Calculated properties

monoclinic SnGa$_2$In$_2$ (C2/m) by r²SCAN -> spectral width of the indefinite-permittivity range 0.00 eV, mean imaginary dielectric constant ε₂ due to interband transitions at wavelengths of 800 to 2500 nm 96
orthorhombic Pt$_2$CoZr$_5$ (Pbam) by r²SCAN -> volume per atom 20 Å^3/atom
monoclinic Ho$_2$NdCs$_3$Se$_6$ (C2/m) by r2SCAN+rVV10 shifted to the HSE06 gap -> refractive index at 589 nm normal to the ab plane 2.36, refractive index for 589 nm light polarised parallel to the b-axis 2.47, n (E ∥ a, λ = 589 nm) 2.47
triclinic AuI$_7$ (P$\bar{1}$) by HSE06 -> calculated band gap 0.9 eV
tetragonal ZnCo$_4$V$_3$ (P4/mmm) by r²SCAN -> ε$_2$ at 0.5 eV excluding the intraband (Drude) term 58, ε$_2$ at 0.75 eV excluding the intraband (Drude) term 34, ε$_2$ at 1 eV excluding the intraband (Drude) term 26, ε$_2$ at 1.25 eV excluding the intraband (Drude) term 25, ε$_2$ at 1.5 eV excluding the intraband (Drude) term 29, ε$_2$ at 2 eV excluding the intraband (Drude) term 37
orthorhombic CoNi$_2$Se$_2$ (Ibam) by r²SCAN -> ⟨V$_{Bader}$⟩(Ni) 11.3 Å^3, ⟨V$_{Bader}$⟩(Co) 10.3 Å^3, ⟨V$_{Bader}$⟩(Se) 17.9 Å^3
orthorhombic Ga$_6$IrCo$_5$ (Cmmm) by r²SCAN -> ΔE$_f$ -0.2 eV per atom
hexagonal W$_2$Tl$_3$Cl$_9$ (P6$_3$/mmc) by r2SCAN+U+rVV10 -> bulk modulus B$_0$ 22 GPa
Sc2VRu3 (Cmmm) by r²SCAN -> Sc 3d electron count per atom (filled states) 1.9, scandium 3d band centre (filled states only, Fermi level at zero) -2.12 eV, V 3d electron count per atom (filled states) 3.7, vanadium 3d band centre (filled states only, Fermi level at zero) -2.40 eV, Ru 4d electron count per atom (filled states) 7.4, ruthenium 4d band centre (filled states only, Fermi level at zero) -2.32 eV
Li2BiIO6 (R-3) by r²SCAN -> V$_{zz}$ at the O nucleus 15.0 ×10²¹ V/m², asymmetry parameter η of the O EFG tensor 0.17, magnitude of the O quadrupole coupling constant 9.28 MHz, highest ν$_{NQR}$(O) 2.77 MHz
rhombohedral barium tin tetrafluoride (R-3m) by r2SCAN shifted to the HSE06 gap -> static refractive index n(0) 1.71, high-frequency dielectric constant ε$_∞$ 2.93, 589 nm refractive index 1.74, long-wavelength birefringence 0.011, birefringence at a wavelength of 589 nm 0.016, Abbe's number 30
SiAs4Se8 (F-43m) by r2SCAN+rVV10 -> electron effective mass m* 0.23 m_e
cubic CoZnTl$_2$F$_6$ (Fm$\bar{3}$m) by r2SCAN+U -> V$_{zz}$ at the Co nucleus 8.84 ×10²¹ V/m², asymmetry parameter η of the Co EFG tensor 0.00, magnitude of the Co quadrupole coupling constant 89.8 MHz, highest ν$_{NQR}$(Co) 19.2 MHz, V$_{zz}$ at the F nucleus 9.08 ×10²¹ V/m², asymmetry parameter η of the F EFG tensor 0.08
Ca3Au4Ge4 (Immm) by r²SCAN -> volume per atom 22 Å^3/atom
triclinic Mg$_{11}$Ba$_6$F$_{34}$ (P$\bar{1}$) by r²SCAN -> r²SCAN energy gap without spin-orbit interaction 7.74 eV
trigonal InHf$_3$CN (P$\bar{3}$m1) by r²SCAN -> C 2p electron count per atom (filled states) 3.3, carbon 2p band centre (filled states only, Fermi level at zero) -3.50 eV, N 2p electron count per atom (filled states) 4.1, nitrogen 2p band centre (filled states only, Fermi level at zero) -5.77 eV
SrAcB12 (Fm-3m) by r²SCAN -> B–B nearest-neighbor distance 1.69 Å, Ac–B nearest-neighbor distance 3.08 Å, Sr–B nearest-neighbor distance 3.08 Å
monoclinic Ga$_{11}$BiBa$_2$O$_{20}$ (Cm) by r2SCAN shifted to the HSE06 gap + SOC -> static refractive index n(0) 1.85, high-frequency dielectric constant ε$_∞$ 3.43, 589 nm refractive index 1.89, long-wavelength birefringence 0.015, birefringence at a wavelength of 589 nm 0.016, Abbe's number 36
monoclinic Ga$_8$Pt$_2$Ir (C2/m) by r²SCAN -> Ir 5d electron count per atom (filled states) 8.0, iridium 5d band centre (filled states only, Fermi level at zero) -3.14 eV, Pt 5d electron count per atom (filled states) 8.9, platinum 5d band centre (filled states only, Fermi level at zero) -4.13 eV, Ga 4s electron count per atom (filled states) 1.1, gallium 4s band centre (filled states only, Fermi level at zero) -6.48 eV
monoclinic BiNiMg$_4$ (C2/c) by r²SCAN -> R(450 nm) 58 %, R(550 nm) 57 %, R(633 nm) 58 %, R(650 nm) 58 %
monoclinic Fe$_2$As$_3$Te (Pm) by r²SCAN -> net magnetization 0.006 T, spin polarization at the Fermi level 14 %
hexagonal FeB$_4$ (P6$_3$/mmc) by r²SCAN -> bulk modulus B$_0$ 249 GPa [measured: FeB4 (orthorhombic Pnnm): bulk modulus = 252 GPa (300 K, single crystal X-ray diffraction in diamond anvil cell)]
BaTaSbO6 (P-31c) by r²SCAN -> V$_{zz}$ at the Ba nucleus -6.09 ×10²¹ V/m², asymmetry parameter η of the Ba EFG tensor 0.00, magnitude of the Ba quadrupole coupling constant 34.8 MHz, highest ν$_{NQR}$(Ba) 17.4 MHz, V$_{zz}$ at the Ta nucleus 6.71 ×10²¹ V/m², asymmetry parameter η of the Ta EFG tensor 0.00
rhombohedral TaPu$_3$Rb$_3$Se$_8$ (R$\bar{3}$m) by r2SCAN+rVV10 -> ΔE$_f$ -1.6 eV per atom